First-principles data

rhombohedral Bi1 In1 O6 Sb1 Sc1 (R3) by GGA-PBEsol → transverse sound velocity v<sub>t</sub> of the polycrystalline aggregate 2.181 km s⁻¹, θ<sub>D</sub> from elastic constants 298.8 K
hexagonal Si1 Sn1 (P6<sub>3</sub>mc) by GFN1-xTB (tight binding) → V/N 27.5 Å³/atom
Y2ScAlN4 (Pmmm) by PET-MAD-S 1.6 (machine-learned potential) (remark: without LO-TO splitting) → highest optical phonon frequency at Γ 668 cm^-1
triclinic Ag1 Cu1 Ga2 S2 Se2 (P1) by HSE06 → computed bandgap 1.70 eV
rhombohedral As2 Ba4 Br1 I1 (R-3m) by LDA → compression modulus 33 GPa
tetragonal Be1 Mg3 Se4 (I-42m) by vdW-DF3-opt2 → ΔH<sub>f</sub> -1.14 eV per atom
orthorhombic Ni5 Zr1 (Cmmm) by MACE-MPA-0 (machine-learned potential) → ΔH<sub>f</sub> -0.25 eV per atom; vs experiment: Ni5 Zr1 (F-43m): formation enthalpy -210 kJ/mol
orthorhombic Al1 Pd1 Pt2 (Fmmm) by LDA → density of electronic states g(E) within roughly 0.2 eV on either side of the Fermi level 0.540 states/eV per atom
tetragonal Hf1 Pd2 Sr1 (P4/mmm) by r²SCAN → density of electronic states g(E) within roughly 0.2 eV on either side of the Fermi level 0.568 states/eV per atom, mean carrier speed at the Fermi energy 4.857 10⁵ m/s, isotropically averaged Drude plasma energy 4.456 eV, in-plane Drude plasma frequency 4.770 eV, c-axis Drude plasma frequency 3.750 eV, mean ρ<sub>0</sub> × λ over crystal directions 14.53 10⁻¹⁶ Ω m²
rhombohedral As3 Ga1 In3 Sb1 (R3m) by MACE-MPA-0 (machine-learned potential) → Hill-averaged shear modulus G<sub>H</sub> 21.30 GPa, Young's modulus (Voigt–Reuss–Hill average) 55.92 GPa, elastic tensor component C<sub>11</sub> 84.88 GPa, elastic tensor component C<sub>12</sub> 35.26 GPa, elastic tensor component C<sub>13</sub> 29.19 GPa, elastic tensor component C<sub>33</sub> 90.96 GPa
tetragonal Mo5 Pt2 Ti1 (P-4m2) by r²SCAN → crystal density 12.27 g/cm^3, mean nearest-neighbour (NN) spacing 2.542 Å, cell parameter a 4.988 Å, c-axis lattice parameter 4.994 Å, mean distance between the titanium site and the 14 closest atoms 2.901 Å
rhombohedral S1 Te1 Y2 (R3m) by GGA-PBEsol → ΔH<sub>f</sub> -1.82 eV per atom
Na2GeBr2Cl2 (Cmmm), +1% uniaxial strain along [010] by r²SCAN → cell parameter a 7.899 Å, unit-cell edge length b 12.01 Å, c-axis lattice parameter 3.978 Å, crystal density 3.074 g/cm^3, mean nearest-neighbour (NN) spacing 2.768 Å, shortest Br nearest-neighbour distance 2.815 Å
trigonal C3 Si2 W1 (P3m1) by WC → computed bandgap 0.00 eV
tetragonal Ni1 Ru1 Sc2 (P4/mmm) by GGA-PBEsol → θ<sub>D</sub> from elastic constants 416.1 K
AgMnInTe3 (P1) by r2SCAN+rVV10 → electron band mass 0.16 m0
cubic Mo1 V3 (Fm-3m) by r²SCAN → density of electronic states g(E) within roughly 0.4 eV on either side of the Fermi level 1.369 states/eV per atom, Hill-averaged shear modulus G<sub>H</sub> 31.53 GPa, Young's modulus (Voigt–Reuss–Hill average) 90.16 GPa, Γ-point frequency of the computational cell's topmost phonon branch 286.3 cm^-1, ΔE<sub>mix</sub> vs. Im-3m Mo and Im-3m V -65.09 meV/atom, Poisson's ratio (Hill) 0.430
GaBAs2 (P3m1), +2.4% biaxial strain in the (0001) plane by SCAN → energy relative to the unstrained structure 13.71 meV/atom, mean biaxial stress (tension positive) 4.787 GPa
monoclinic Ag1 O8 Se2 Tl1 (C2/m) by GGA-PBEsol → Hill-averaged shear modulus G<sub>H</sub> 15.02 GPa, Young's modulus (Voigt–Reuss–Hill average) 39.59 GPa, Poisson's ratio (Hill) 0.318, aggregate compressional wave velocity V<sub>P</sub> 3.210 km s⁻¹, transverse sound velocity v<sub>t</sub> of the polycrystalline aggregate 1.660 km s⁻¹, θ<sub>D</sub> from elastic constants 223.4 K
tetragonal Co2 Hf1 Si2 (I4/mmm) by r²SCAN → density of electronic states g(E) within roughly 0.2 eV on either side of the Fermi level 0.424 states/eV per atom, isotropically averaged Drude plasma energy 4.531 eV, in-plane Drude plasma frequency 3.789 eV, c-axis Drude plasma frequency 5.734 eV, mean ρ<sub>0</sub> × λ over crystal directions 12.69 10⁻¹⁶ Ω m², ρ<sub>0λ</sub> within the basal plane 16.81 10⁻¹⁶ Ω m²
rhombohedral Hg4 Se2 Te5 Zn3 (R3m), +0.8% biaxial strain in the (11-20) plane by GGA-PBEsol → lowest ω<sub>opt</sub>(Γ) (< 0 if imaginary) 15.44 cm^-1
rhombohedral Al3 As2 In2 Sb3 (R3m) by LDA → ΔH<sub>f</sub> -0.20 eV per atom
La2AsTe (R-3m) by GGA-PBEsol → V/N 30.5 Å³/atom
tetragonal Mg2 S1 Te1 (I-42d), at 2 GPa by vdW-DF3-opt2 → V/N 26.6 Å³/atom